First-principles data

- BaSr2CaMg4Co4Ga8 (I4/mmm): DFT (r2SCAN) atomic volume 20.5 Å³/atom
- Fe5Si (C2/m), spins ferromagnetic: DFT (r2SCAN) atomic volume 11.5 Å³/atom
- Ga3PAsSb (P3m1): DFT (PBEsol) atomic volume 23.7 Å³/atom
- Rb2PdHg2Cl8 (C2/m): WC (remark: doubtful: it relaxed to a cell whose proportions differ from the given one's by over 8%) atomic volume 25.2 Å³/atom [measured: volume = 27.85 Å³/atom (diffraction)]
- GaCl2 (Cm): rev-vdW-DF2 (remark: doubtful: it relaxed to a cell whose proportions differ from the given one's by over 8%) atomic volume 28.1 Å³/atom [measured: GaCl2 (Pnna): volume = 27.92 Å³/atom (diffraction)]
- Zn2GaSn (Pmma): DFT (PBEsol) atomic volume 18.4 Å³/atom
- LuAlB2O6 (R-3), biaxially strained by +1.6% in the (0001) plane: hybrid DFT (HSE06) atomic volume 9.7 Å³/atom
- HfMo3N2 (P4mm): DFT (r2SCAN) atomic volume 12.5 Å³/atom
- CuFe3PtNi (Pm): MACE-MPA-0 (machine-learned potential) atomic volume 12.6 Å³/atom
- Ag2AuCu5 (Amm2): DFT (PBEsol) atomic volume 13.4 Å³/atom
- LaPdAl (Pnma): DFT (PBEsol) atomic volume 21.2 Å³/atom
- SrCaS2O8 (R-3), -0.8% axial strain in the [0001] direction: DFT (r2SCAN) atomic volume 12.8 Å³/atom
- GeGa2Te4 (R-3m): rev-vdW-DF2 atomic volume 27.0 Å³/atom
- In2GaAs3 (P-4m2): vdW-DF3-opt2 atomic volume 27.0 Å³/atom
- PS (P-3m1): r2SCAN+D3(BJ) atomic volume 18.4 Å³/atom [measured: PS (C2/c): volume = 23.57 Å³/atom (diffraction)]
- thortveitite-type Mn2P2O7 (C2/m): DFT (PBEsol) atomic volume 11.4 Å³/atom [measured: volume = 11.45 Å³/atom (diffraction)]
- MnGaAl (P42/mmc): AM05 atomic volume 15.4 Å³/atom
- Fe3Si2 (R-3m), -1.5% biaxial strain in the (0001) plane: OFR2 atomic volume 12.0 Å³/atom
- RaO (P63/mmc): PET-MAD-S 1.6 (machine-learned potential) atomic volume 22.6 Å³/atom
- ZrMo3S5Te3 (P3m1): rev-vdW-DF2 atomic volume 21.1 Å³/atom
- MgCdB4 (Cm): PET-MAD-S 1.6 (machine-learned potential) atomic volume 10.2 Å³/atom
- Mo2N (I41/amd): DFT (r2SCAN) atomic volume 12.0 Å³/atom [measured: volume = 11.76 Å³/atom (diffraction)]
- Zr3GaN (Cmcm), +1% axial strain in the [001] direction: DFT (PBEsol) atomic volume 16.8 Å³/atom
- Zr2In2C (R-3m): DFT (r2SCAN) atomic volume 20.2 Å³/atom